First-principles data

formula & symmetry & system & measured & method & result \\
\hline
tungsten diselenide & - & Mo incorporated on the W sublattice ($\mathrm{Mo_{W}}$) in a sheet, substituted fraction x = 1/12 & - & HSE & theoretical maximum gap around the Fermi energy 2.180 eV; theoretical energy separation between the highest filled and lowest empty states 2.180 eV \\
α-Ga2O3 & R-3c & - & Ga2O3 (alpha, corundum, R-3c): static permittivity 18.01 (film, along c, 300 K, infrared ellipsometry with LST relation) & GGA-PBE & total (electronic + ionic) dielectric constant 16.2 \\